Simulation summary

We ran DFT (r2SCAN) on tetragonal gallium phosphate (GaPO4) (I-4) (uniaxially strained by +3.6% along [110]) (remark: doubtful) and found that its directionally averaged hole effective mass (harmonic mean) is 4.956 m0.

We ran DFT (PBE) on ruthenium (Ru) (remark: without LO-TO splitting) and found that its top zone-centre optical mode is 252 cm^-1.

We ran DFT (PBEsol) on orthorhombic ordered Sn0.25Si0.75O2 (Cmmm) (fixed GeSi3O8 cell) and found that its directionally averaged hole effective mass (harmonic mean) is 1.287 m0.

When EuBi3 (P4/mmm) (-0.75% biaxial strain in the (001) plane) is calculated with DFT (PBEsol), the magnetic moment per atom is 0.00 μ_B/atom.

We ran PBE+D3 on monoclinic Ga2Al3P3As2 (Cm) (remark: doubtful) and found that its CBM effective mass is 0.35 m0.

When Hg3Zn (Fm-3m) is calculated with DFT (PBE), the density of states N(E) averaged over approximately EF ± 0.2 eV is 0.302 states/eV per atom.

When rhombohedral Ga2Al2PAs3 (R3m) is calculated with DFT (PBE), the a is 4.014 Å, the unit-cell parameter c is 39.36 Å, the ρ_calc is 4.074 g cm⁻³ and the mean nearest-neighbour distance is 2.442 Å.

We ran DFT-LDA on tetragonal ordered Si0.5Ge0.5 (I-4m2) and found that its cell volume per atom is 16.3 Å³ per atom.

We ran DFT-LDA on tetragonal Co2GePd2Si5 (P4mm) (remark: doubtful: it includes the strain energy of another functional's geometry) and found that its heat of formation is -0.27 eV per atom.

When Ga3AlN4 (Cm) (-3% biaxial strain in the (010) plane, other dimensions held) is calculated with SevenNet-l3i5 (machine-learned potential), the E(ε) − E(0) is 28.55 meV atom⁻¹ and the mean in-plane normal stress in the tension-positive convention is -14.17 GPa.

We ran MACE-MPA-0 (machine-learned potential) on rhombohedral copper antimony disulfide (CuSbS2) (R3m) and found that its heat of formation is -0.03 eV per atom. When CuSbS2 (Pnma) is measured, the formation enthalpy is -127 kJ/mol (at 298 K, by electromotive force measurements).

We ran DFT (PBEsol) on monoclinic ordered GeS0.5Te0.5 (Cm) (remark: doubtful) and found that its directionally averaged hole effective mass (harmonic mean) is 0.083 m0.

When CoNiAl2 (P4/mmm) (+1% biaxial strain in the (001) plane) is calculated with DFT (PBEsol), the theoretical electronic band gap is 0.00 eV.

We ran GFN1-xTB (tight binding) on monoclinic AlB4N3P2 (Cm) and found that its min. optical phonon freq. at Γ (imag. as negative) is -219.7 cm^-1.

When marcasite-type osmium diantimonide (+2% axial strain along [100] at fixed cross-section) is calculated with HSE06@PBE, the theoretical electronic band gap is 0.64 eV. In experiments on unstrained OsSb2 (Pnnm), the band gap is 0.2 eV.

When ScInGa2O6 (R3) (-1.5% biaxial strain in the (0001) plane) is calculated with DFT (PBEsol), the E(ε) − E(0) is 6.534 meV atom⁻¹ and the mean in-plane normal stress in the tension-positive convention is -5.996 GPa.

When ZnSiN2 (P3m1) (-0.75% biaxial strain in the (0001) plane) is calculated with DFT (PBEsol), the cell volume per atom is 10.3 Å³ per atom.

We ran DFT (PBE) on Sn3Si2C3 (Amm2) (at 6 GPa) and found that its density of states N(E) averaged over approximately EF ± 0.2 eV is 0.386 states/eV per atom.

When orthorhombic strontium stannate (Pnma) (uniaxially strained by +1% along [010]) is calculated with rigid-ion Morse (force field), the E(ε) − E(0) is 0.787 meV atom⁻¹ and the σ (uniaxial, tension positive) is 1.887 GPa.

When rhombohedral Mn2SbPSe6 (R3) (+2.4% isotropic strain within the (0001) plane) is calculated with rVV10, the magnetic moment per atom is 0.80 μ_B/atom.

When ZrTiO4 (Cmmm) (-0.8% biaxial strain in the (100) plane) is calculated with DFT (PBEsol), the E(ε) − E(0) is 2.677 meV atom⁻¹ and the mean in-plane normal stress in the tension-positive convention is -4.356 GPa.

We ran GFN1-xTB (tight binding) on beta-Si3N4 (P63/m) (+1.5% biaxial strain in the (0001) plane) and found that its theoretical Eg^dir is 4.842 eV. In the lab, unstrained Si3N4 (γ, spinel, Fd-3m) shows a band gap of 5.05 eV (direct).

We ran DFT-LDA on β-TaNO (P21/c) (-0.75% uniaxial strain along [100]) and found that its d_max from O to its first coordination shell is 2.146 Å and its avg. transverse strain εT is 0.210 %.

When α-beryllium chloride (Ibam) (-1% isotropic strain within the (100) plane) is calculated with DFT-LDA, the directionally averaged hole effective mass (harmonic mean) is 2.987 m0.

We ran MACE-MPA-0 (machine-learned potential) on Hf4SnO10 (C2/m) and found that its Voigt–Reuss–Hill shear modulus is 107.6 GPa, its polycrystalline Young's modulus (Hill) is 281.9 GPa, its polycrystalline Poisson's ratio ν (Hill average) is 0.310, its isotropic aggregate VP is 6.239 km s⁻¹, its polycrystalline transverse sound velocity is 3.274 km s⁻¹ and its Debye temperature derived from elastic moduli is 490.9 K.

We ran DFT (r2SCAN) on tetragonal TiZrCN (P4/mmm) (uniaxially strained by +1.5% along [100]) and found that its cell volume per atom is 11.5 Å³ per atom.

When ZrSn2 (Fddd) is calculated with DFT-LDA (remark: doubtful: it includes the strain energy of another functional's geometry), the heat of formation is -0.51 eV per atom.

When tetragonal ordered PbS0.5Se0.5 (P4/mmm) is calculated with PET-OMat-S (machine-learned potential), the Voigt–Reuss–Hill shear modulus is 24.53 GPa, the polycrystalline Young's modulus (Hill) is 63.51 GPa, the total-energy difference E − E_C2/m is 6.81 meV atom⁻¹, the polycrystalline Poisson's ratio ν (Hill average) is 0.294, the isotropic aggregate VP is 3.323 km s⁻¹ and the polycrystalline transverse sound velocity is 1.794 km s⁻¹.

When monoclinic Pt2S2SeTe (Cm) is calculated with DFT-LDA, the shortest Te–neighbor distance in the first coordination shell is 2.629 Å and the d_max from Te to its first coordination shell is 2.641 Å.

When orthorhombic ordered W0.5Mo0.5N (Imm2) (uniaxially strained by +1% along [100]) is calculated with DFT (PBEsol), the E(ε) − E(0) is 1.530 meV atom⁻¹ and the σ (uniaxial, tension positive) is 5.221 GPa.

When cubic magnesium germanide (Mg2Ge) (Fm-3m) (fixed Mg2Sn cell) is calculated with PBE0@PBE, the theoretical electronic band gap is 1.15 eV. As measured, unstrained Mg2Ge (Fm-3m) has a band gap of 0.54 eV (polycrystal).

When trigonal tin monophosphide (SnP) (P-3m1) is calculated with DFT (PBEsol), the heat of formation is -0.02 eV per atom.